Simulation summary

AsCuGaPt in P3m1
functional: DFT (PBEsol)
minimum optical phonon frequency ω_min at the Γ point (imaginary modes negative): 88.23 1/cm

MnNi4 in I4/mmm
functional: DFT (PBEsol)
remark: doubtful
volume: 10.3 Å^3/atom

titanium aluminide in Pmmm
functional: DFT (PBEsol)
unit cell dimension a: 3.037 Å
b: 3.770 Å
c-axis length: 8.533 Å

Co3GeIrSi3 in R3, V(Ir)^{×} defect, 32-atom host supercell, chemical potentials taken from the elemental phases
functional: PET-MAD-S 1.6 (machine-learned potential)
defect formation energy: 1.40 eV

copper gallium sulfide in R-3m
functional: DFT (PBEsol)
density of states within about 0.4 eV of the Fermi energy: 0.380 states/eV per atom

GeLaO8SiTa in I-4m2, (100) surface, 3.5 Å thick
functional: DFT (PBE)
remark: doubtful: it includes the strain energy of another functional's geometry
specific surface energy: 0.79 J m⁻²

pyrite-type palladium diselenide, (100) surface, 12.6 Å thick
functional: PW91
vacuum work function: 4.89 eV
measured: PdSe2 (puckered pentagonal layered, Pbca): work function 4.88 eV (film, 20 layers, Kelvin probe force microscopy)

B2NP in P3m1
functional: HSE06@PBE
computed direct gap E_g,dir: 1.803 eV

In4SSe3 in Cm, 2D sheet, layer number N = 1
functional: r2SCAN+D4
remark: doubtful
ionization potential: 6.35 eV

rutile molybdenum dioxide, (001) surface, 4.0 Å thick
functional: DFT (PBEsol)
density of states within about 0.2 eV of the Fermi energy: 0.283 states/eV per atom

Ge2NiPd in Pmc21, (010) surface, 18.0 Å thick
functional: optB88-vdW
vacuum work function: 4.34 eV

3R-MoSe2 in R3m, sheet, 3 layers
functional: DFT (PBE)
computed band-gap energy: 0.93 eV
measured: MoSe2 (R3m): optical gap 1.54 eV (nanostructure, 1 layer, photoluminescence)